Formula  Symmetry  System  Functional  Remark  Result  experiment
wurtzite AlN containing 33.3 at.% lutetium relative to total cations  -  (0001)-oriented film at 0% biaxial strain, single Al32Lu16N48 special quasirandom structure  DFT-PBEsol  the same calculation in r2SCAN+rVV10 missed its lab check  electromechanical coupling kt² 17.6 %  -
arsenic selenide  C2/m  O interstitial defect (O_{i})  r2SCAN+rVV10 with HSE06 band edges  a further charge may be stable; a lower state may be missing; this method missed its lab check  highest stable charge 0.00 e; lowest stable charge -2 e  -
Ti replacing one Ni atom at a depth of 0.7 Å in Ni-terminated δ-Ni2Si(100)  -  lattice parameters b < a < c  BEEF-vdW on rescaled rev-vdW-DF2 geometries  the same calculation in rev-vdW-DF2 missed its lab check on pure metals; the clean slab may be magnetic; a host atom moved far off its site  substitution energy (Ti taken from solid Ti, Ni returned to ferromagnetic solid Ni) 0.61 eV  -
wurtzite Al0.67Sc0.33N with Si on 12.5% of the cation sites and compensating vacancies on 4.17% of the cation sites  -  stress-free, one quasi-random Al24Sc16Si6N48 cell  DFT (LDA)  the same calculation in r2SCAN+rVV10 missed its lab check  optical permittivity perpendicular to c 5.42; optical permittivity along c 5.65  -
aqueous equilibrium [La(NH3)(H2O)7]³⁺ + H2O ⇌ [La(NH3)(OH)(H2O)7]²⁺ + H⁺  -  -  r2SCAN-D4/SMD//B3LYP-D4 with no outer waters and a literature proton hydration energy  the same calculation in ωB97M-V/SMD missed its lab check; the method's mean absolute error on like measurements is 4.0 log units  pKa at 25 °C 11.1  -
gas-phase reaction Al(N(CH3)2)(CH3)2 → AlH(CH3)2 + CH3NCH2  -  -  optB88-vdW//PBE0-D3(BJ)  the same calculation in ωB97M-V missed its lab check  reaction enthalpy at 298 K 178.1 kJ/mol  -
4H-silicon carbide  -  Pt on the Si site (PtSi), 4H phase, 1×10²⁰ defects/cm³ on Si h sites, -1 charge state, spin moment 3 μ_B each, excluding scattering by free carriers, isotropic average  HSE06 (partly with r2SCAN force constants) + T-matrix and Boltzmann transport  the same calculation in r2SCAN missed its lab check on dopants that give free carriers; the defect's scattering is probably a little low; leaves out scattering by the defect's spin or reorientation; from a small supercell, whose images affect the defect strongly  lattice thermal conductivity at 300 K (with only the defect's force-constant change) 295 W/(m K)  -
β-Si3N4(0001) with 6.0 NH2 and 6.0 NH per nm²  -  reaction N-Si(SiCl3)Cl2* + H → N-Si(SiCl3)Cl* + HCl (ligand's removal by a hydrogen atom; following N-H* + Si2Cl6 → N-Si(SiCl3)Cl2* + HCl; the grafted Si is bonded to one NH of the surface; SiCl3 = trichlorosilyl), 1.50 nm² cell  r2SCAN+rVV10  -  H-Cl distance at the transition state (a bond that the reaction forms) 1.51 Å; Si-Cl distance at the transition state (a bond that the reaction breaks) 2.37 Å; lower bound on the transition state's imaginary frequency 343 cm-1  -
gas-phase dissociative ionization e⁻ + SnMe2(OH)2 → SnMe(OH)2 + CH3⁺ + 2 e⁻  -  -  r2SCAN-D4//ωB97X-D3(BJ)  not checked against measurements  thermochemical threshold energy at 0 K 12.72 eV  -
two-atom system of uncharged S and Sn in free space  -  lowest-lying electronic state obtained  scalar-relativistic r2SCAN  -  highest occupied orbital energy (1.2 Å apart) -4.28 eV; highest occupied orbital energy (1.3 Å apart) -4.61 eV; highest occupied orbital energy (1.4 Å apart) -4.96 eV; highest occupied orbital energy (1.5 Å apart) -5.31 eV; highest occupied orbital energy (1.6 Å apart) -5.63 eV; highest occupied orbital energy (1.8 Å apart) -6.17 eV  -
ZnTe  F-43m  interstitial Mg  G0W0 from r2SCAN + r2SCAN+rVV10 relaxation energies  a lower state may be missing; the guest may have taken a host atom's site; spin-orbit coupling matters here, and is left out; not converged with the cell's size; not checked against measurements  transition level above valence band (+2/0) 1.48 eV  -
intermediate in the gas-phase ligand-exchange reaction BBr3 + AlCl3 → BBr2Cl + AlBrCl2  -  in the singlet state, with the new bonds and those yet to be cleaved  ωB97X-D3(BJ)  -  entropy at 298 K and 1 bar relative to the separated reactants -156.9 J/(mol K); total Hirshfeld charge on the first reactant's atoms -0.04 e  -
Si3Ge (P-4m2) with Ga on 6.25% of the Ge sites (7.5×10²⁰ cm⁻³)  -  ordered alloy, periodic array of neutral dopants, at the undoped r2SCAN lattice, no spin-orbit coupling  DFT-r2SCAN  the same calculation in HSE06 missed its lab check  theoretical change in the band gap on doping (between the host-like band edges) -0.037 eV  -
clean silicon (001) surface with a 2×1 reconstruction  -  reaction H2O(g) → OH* + H* (dissociative adsorption; OH goes to the Si atom and H to the Ge atom) at neighbouring atoms of two dimers in one row (bare Si and bare Ge), surface supercell of 2.36 nm²  rev-vdW-DF2//r2SCAN+rVV10  r2SCAN+rVV10 missed its lab check on barriers; the path was followed in a higher electronic state  transition-state energy (relative to the separated reactants) -0.31 eV; reverse barrier 1.32 eV  -
CH2C(C)CH2O* → CH2C(C)CHO* + H* on Ru(10-15)  -  -  r2SCAN+rVV10//rev-vdW-DF2  the same calculation in rev-vdW-DF2 missed its lab check  activation barrier from the adsorbed reactant 0.73 eV  -
freestanding (001)-oriented tetragonal ZrO2 (P42/nmc) thin film with a thickness of 6 cation layers  -  Miller indices referred to a 3.6 × 3.6 × 5.2 Å cell, NH substituted for O, 1 per 26 Å² surface cell on each side  r2SCAN+rVV10  not checked against measurements  mean bond length in cation layer 1 (counted from the surface, mean of both faces) 2.081 Å; mean bond length in cation layer 2 (counted from the surface, mean of both faces) 2.128 Å; mean bond length in cation layer 3 (counted from the surface, mean of both faces) 2.142 Å  -
an adlayer of NO on Si-terminated hexagonal MoSi2(10-11)  -  1.07 nm² cell  rev-vdW-DF2  the surface itself rearranges  work function (8.4 per nm²) 6.59 eV; mean Bader charge per adsorbate (8.4 per nm²) -1.83 e  -
the gas-phase ion-pair formation e⁻ + Se(SH) → Se⁺ + SH⁻ + e⁻  -  -  CCSD(T)//ωB97X-D3(BJ)  not checked against measurements  thermochemical threshold energy at 0 K 9.94 eV  -
gaseous GeH2I  -  name: iodogermyl radical  ωB97M-V//ωB97X-D3(BJ)  -  Ge 4p share of the extra electron's orbital in the relaxed anion 48 %; I 5p share of the extra electron's orbital in the relaxed anion 21 %; Ge 4s share of the extra electron's orbital in the relaxed anion 18 %; H 1s share of the extra electron's orbital in the relaxed anion 11 %; root-mean-square radius of the extra electron's orbital in the relaxed anion 2.1 Å  -
gas-phase ion-pair formation e⁻ + BH2Ph → BHPh⁺ + H⁻ + e⁻  -  -  PBE0-D3(BJ)//ωB97X-D3(BJ)  not checked against measurements  thermochemical threshold energy at 0 K 10.28 eV  -
α-gallium(III) oxide  -  As on the Ga site (AsGa)  r2SCAN with HSE06 band edges  such peaks were too low in GaN  emission peak if radiative (hole capture at charge 0) 2.01 eV  -
gallium(III) nitride  -  Ga vacancy neighboring O on the N site (VGa–ON), charge 0, spin 1, about Cs symmetry, nucleus: Ga with 4 N at 1.87 to 1.99 Å, 3.3 Å from the atom with the most spin, mean of 2 alike  r2SCAN on HSE06 geometries  the ground state is unsure; the isotropic part lacks core polarization; in a test radical the isotropic part was over 25% off the all-electron value  isotropic ⁶⁹Ga hyperfine coupling a -16.2 MHz; axial ⁶⁹Ga hyperfine coupling b (A∥ = a + 2b) -0.35 MHz  -
TiSi2  Cmcm  -  RPBE on rescaled r2SCAN geometries  -  energy of formation -0.52 eV/atom  TiSi2 (Fddd): formation enthalpy -171 kJ/mol, or -0.591 eV/atom (solute-solvent drop calorimetry)
free-standing (0001) film of 4 cation layers cut from hexagonal (P-3m1) La2O3  -  indexed with a = 3.9 Å, b = 3.9 Å, c = 6.1 Å, slab cell relaxed in plane, per-area values normalized to the as-cut area, no adsorbates  r2SCAN+rVV10  not checked against measurements  mean cation Bader charge in cation layer 1 (counted from the surface, mean of both faces) 2.07 e; mean cation Bader charge in cation layer 2 (counted from the surface, mean of both faces) 2.07 e  -
one Al atom on a perfect, vacancy-free 1T-HfS2 ML sheet (freestanding)  -  relaxed adsorbed position, 48 atoms per periodic cell of the sheet  HSE06+rVV10 on r2SCAN+rVV10 geometries  the spin state depends on the k-mesh  highest filled level relative to the vacuum (on the atom's side) -5.02 eV; lowest empty level relative to the vacuum (on the atom's side) -4.78 eV  -
an isolated pair of neutral S and Ba atoms  -  lowest electronic state found, the interaction energy over the bare nuclei's repulsion  scalar-relativistic r2SCAN  not checked against measurements  screening function (0.25 Å apart) 0.179; screening function (0.3 Å apart) 0.142; screening function (0.35 Å apart) 0.112; screening function (0.4 Å apart) 0.0894; screening function (0.45 Å apart) 0.0731; screening function (0.5 Å apart) 0.0609  -
indium gallium zinc oxide  R3m  Ba on the Ga site (BaGa)  DD-RSH-CAM  a lower state may be missing; the host's gap may be too wide; this method missed its lab check  transition level above valence band (0/-1) 2.53 eV; transition level below conduction band (0/-1) 1.93 eV  -
the gas-phase reaction Ru(EtCp)2 + HF → Ru(EtCp)F + EtCpH  -  -  ωB97M-V//PBE0-D3(BJ)  not checked against measurements  reaction enthalpy at 298 K 248.4 kJ/mol; Gibbs energy of reaction at 298 K and 1 bar 225 kJ/mol; Gibbs energy of reaction at 500 K and 1 bar 209 kJ/mol; Gibbs energy of reaction at 700 K and 1 bar 195 kJ/mol  -
HfO2 in the tetragonal P42/nmc structure with Ca replacing 6.25% of the cations, charge-balanced by vacancies on 3.12% of the O sites  -  no applied stress, one SQS realization with cell contents Hf30Ca2O62  r2SCAN+rVV10  the tetragonal cell is distorted, and is tetragonal only on average  density 10.038 g/cm³; effective polar phonon frequency 254 cm-1  -
TiCl3 adspecies on the Al termination of Al3Ti(110)  -  -  rev-vdW-DF2  -  zero-point energy change on adsorption 0.02 eV; net Bader charge on the adsorbate -1.10 e; work function change on adsorption (one adsorbate per 1.4 nm²) 0.27 eV; highest harmonic wavenumber of the adsorbate 342 cm-1  -
bixbyite indium(III) oxide  Ia-3  H interstitial defect neighboring a F interstitial defect (H_{i}–F_{i}), charge +1, spin 1/2, about C1 symmetry, nucleus: O with 4 In at 2.22 to 2.27 Å and 1 O at 2.45 Å, with the most spin  DD-PBE0 on HSE06 geometries  the defect's images may have set the spin's place  isotropic ¹⁷O hyperfine coupling a -28.3 MHz; axial ¹⁷O hyperfine coupling b (A∥ = a + 2b) -71.2 MHz; quadrupole coupling eQVzz/h of ¹⁷O -8.51 MHz; net spin on the atom (in its Voronoi cell) 0.441 electrons  -
two-atom system of uncharged K and Pb in free space  -  lowest-lying electronic state obtained  scalar-relativistic r2SCAN  -  highest occupied orbital energy (1.3 Å apart) -3.15 eV; highest occupied orbital energy (1.4 Å apart) -3.04 eV; highest occupied orbital energy (1.5 Å apart) -2.95 eV; highest occupied orbital energy (1.6 Å apart) -2.88 eV; highest occupied orbital energy (1.8 Å apart) -2.77 eV; highest occupied orbital energy (2 Å apart) -2.69 eV  -